GAM run on triclinic MnCl2Br2 (P-1, no. 2), neutral interstitial hydrogen (H_i), 30-atom cell finished: net spin magnetisation per cell = 19 μB, max. atomic spin moment ms = 3.947 μB
optB88-vdW run on rhombohedral LuOBr (R-3m, no. 166) (remark: doubtful: the cell isn't fully relaxed) finished: volume per atom = 19.9 A^3/atom [experiment: LuOBr (P4/nmm): volume = 19.73 Å³/atom (293 K, diffraction)]
DFT-PBEsol run on Sr2MgIn3Al4 (P-4m2), Ga substituting for Al (site 1 of 3), 1 in 16 finished: substitution energy E_sub = -0.19 eV
MS1 run on orthorhombic Pt2Cu (Cmcm, no. 63) finished: density of states within about 0.2 eV of the Fermi energy = 0.958 states/eV per atom